Simulation summary

MgRhGe [Pnma] / DFT-r2SCAN / volume 16.2 Å³ per atom
ZnIn2S4 [P6_3mc, no. 186] / r2SCAN+rVV10 / volume 22.7 Å³ per atom; vs experiment: volume = 22.63 Å³/atom (diffraction)